Simulation summary

We ran r²SCAN on K<sub>3</sub>OsNb<sub>2</sub>O<sub>9</sub> [No. 63] and found that its bulk modulus B<sub>0</sub> is 200 GPa.
As measured, CsIO3 (R3m) has a band gap of 4.2 eV (powder). We ran r2SCANh on CsIO<sub>3</sub> [No. 11] and found that its calculated E<sub>gap</sub> is 4.9 eV.
We ran r²SCAN on ScCo<sub>2</sub>Sn [No. 139] and found that its shear modulus G is 83 GPa and its E is 208 GPa.
When Ir2OS3 [P2/m] is calculated with r2SCAN+rVV10 (remark: the magnetic order is undecided), the magnetization M is 0.0 μB per atom.